First-principles data

Task: estimate the DFT (r2SCAN) result for Ag2ZnGeSeS3 (Cm).
Answer: E_form -0.43 eV/atom

Q: What does DFT (r2SCAN) give for Pb2MgO5 (Cmcm)?
A: The E_form is -1.43 eV/atom.

Q: What does DFT (r2SCAN) give for thortveitite-type In2Ge2O7?
A: The E_form is -1.84 eV/atom.

Q: What does DFT (r2SCAN) give for LiYSe2 (R-3m)?
A: The E_form is -1.97 eV/atom.

Q: What does optB86b-vdW give for Ta3In (P4/mmm)?
A: The E_form is 0.04 eV/atom.

Q: What does DFT (r2SCAN) give for Ta6AgAu (Pm-3)?
A: The E_form is 0.10 eV/atom.

Q: What does DFT (r2SCAN) give for V4GaC3 (P6_3/mmc)?
A: The E_form is -0.60 eV/atom.

Task: estimate the DFT (r2SCAN) result for SrSi2 (P-3m1).
Answer: E_form -0.42 eV/atom
When SrSi2 (I41/amd) is measured, the formation enthalpy is -120.9 kJ/mol (298 K, Knudsen effusion mass spectrometry and weight loss).

Q: What does rev-vdW-DF2 give for cotunnite-type CaF2?
A: The E_form is -4.06 eV/atom.
In experiments on CaF2 (Fm-3m), the formation enthalpy is -1219.6 kJ/mol.

Q: What does DFT (r2SCAN) give for TaOsSb (F-43m)?
A: The E_form is -0.34 eV/atom.

Task: estimate the r²SCAN+rVV10 result for BaGa2Sb2O7 (R32).
Answer: E_form -2.06 eV/atom

Q: What does DFT (r2SCAN) give for KNaEuNbO5 (P4/nmm)?
A: The E_form is -2.77 eV/atom.

Q: What does DFT (r2SCAN) give for Th3NpN6 (R-3)?
A: The E_form is -1.75 eV/atom.

Q: What does HSEsol give for orthorhombic TmGaO3?
A: The E_form is -3.00 eV/atom.

Task: estimate the DFT (r2SCAN) result for Y4Ga2O (P2_1/m).
Answer: E_form -1.33 eV/atom

Q: What does r²SCANh give for Li5TaO5 (C2/m)?
A: The E_form is -2.54 eV/atom.